How well do first-principles methods describe C7H8O (P21)?

Volume: calculated: MACE-MPA-0+D3(BJ) (machine-learned potential) 9.497 Å³/atom; r2SCAN+rVV10 8.82 Å³/atom; rVV10 8.935 Å³/atom | expt.: 9.56 Å³/atom (210 K, diffraction)